Formula; Space group; System; experimental value; Functional; Result
monoclinic Ga6PAs5; Cm; -; -; GFN1-xTB (tight binding); V/N 24 A^3/atom
trigonal Pb3Nb2ZrO9; P-3m1; -; -; HSE06 hybrid DFT; V/N 14 A^3/atom
trigonal B2PAs; P3m1; +2.4% biaxial strain in the (0001) plane; -; GW (G0W0 from PBE); calculated lowest direct bandgap 2.744 eV
hexagonal ordered Hf0.125Ti0.875S; P-6m2; -; -; GFN1-xTB (tight binding); calculated bandgap energy 0.0 eV
tetragonal Ba2VInAl2S8; P-42m; -; -; PET-OMat-S (machine-learned potential); lowest ω_opt(Γ) (< 0 if imaginary) 46.32 cm-1
monoclinic CoPdNi4; C2/m; +1.5% uniaxial strain along [100]; -; r2SCAN meta-GGA; "electronic density of states near the Fermi level (within about 0.2 eV) 0.979 states/eV per atom; spin polarization P close to the Fermi level -71.49 %; largest local magnetic moment (spin contribution) 2.055 Bohr magnetons; E_strain 1.212 meV per atom; axial stress under uniaxial loading (tensile positive) 2.365 GPa"
InCrO2; C2/m; -0.75% biaxial strain in the (010) plane; -; r2SCAN meta-GGA; V/N 13 A^3/atom
orthorhombic V4Ru8Ga3Si; Pmmm; -; -; rSCAN; electronic density of states near the Fermi level (within about 0.4 eV) 0.526 states/eV per atom
cubic NbNi5; F-43m; at 1.5 GPa; -; r2SCAN meta-GGA; "unit-cell parameter a 6.514 Å; ρ_calc 9.285 g/cm^3; mean nearest-neighbour (NN) spacing 2.428 Å; shortest Nb–neighbor distance in the first coordination shell 2.702 Å; maximum distance from Nb to its first-shell neighbors 2.821 Å; volume change -0.629 %"
orthorhombic ordered NaBr0.5I0.5; Imma; -; -; DFT (PBEsol); V/N 29 A^3/atom
NaBiS2; R3m; -; -; HSE06 hybrid DFT; electron effective mass m* 0.25 m_e
cubic NbSb; P2_13; -; -; DFT (PBEsol); V/N 20 A^3/atom
tetragonal Sc5Cu4Al; P4/mmm; -; -; r2SCAN meta-GGA; electronic density of states near the Fermi level (within about 0.2 eV) 0.650 states/eV per atom
trigonal Bi4As2Se3; P-3m1; -; -; MACE-MPA-0+D3(BJ) (machine-learned potential); V/N 28 A^3/atom
tetragonal SrCuSeF; P4/nmm; +1.5% biaxial strain in the (001) plane; unstrained SrCuSeF (P4/nmm): volume 18.25 Å³/atom (diffraction); DFT (PBEsol); V/N 18 A^3/atom
rhombohedral bismuth ferrite; R3c; +5.4% shear strain between [1-100] and [11-20]; BiFeO3 (perovskite): saturation moment per atom 0.01 μB (in a saturating field, 5 K, weak ferromagnetism of canted antiferromagnet, epitaxial film, SQUID magnetometry); PBEsol+U; magnetic moment per atom 0.0 Bohr magnetons per atom
triclinic C12H12N2Te2; P-1; +1.2% uniaxial strain along [001]; -; r2SCAN+rVV10+SOC; calculated bandgap energy 1.5 eV
rhombohedral CaNiSi2; R-3m; -; -; r2SCAN meta-GGA; formation energy -0.6 eV atom⁻¹
InB6N4As3; Imm2; -0.8% biaxial strain in the (010) plane; -; r2SCAN meta-GGA; "maximum distance from In to its first-shell neighbors 2.126 Å; lattice strain Δd/d0 of the (010) planes 0.364 %"
rhombohedral SnGe6Se3Te4; R3m; -; -; rev-vdW-DF2; V/N 26 A^3/atom
Cr2Co; Fd-3m; on the lattice of Cr2Ru; -; PBEsol+SOC; magnetic moment per atom 0.2 Bohr magnetons per atom
orthorhombic ordered Hf0.5Ti1.5CN; Pmmm; +0.5% biaxial strain in the (001) plane; -; GFN1-xTB (tight binding); "E_strain 0.825 meV per atom; average in-plane normal stress (+ tensile, − compressive) 2.010 GPa"
Si2CN4; Aea2; -0.5% uniaxial strain along [010]; -; DFT (PBEsol); electron effective mass m* 1.02 m_e
TaRu; P4/mmm; +0.75% uniaxial strain along [001]; -; r2SCAN meta-GGA; calculated bandgap energy 0.0 eV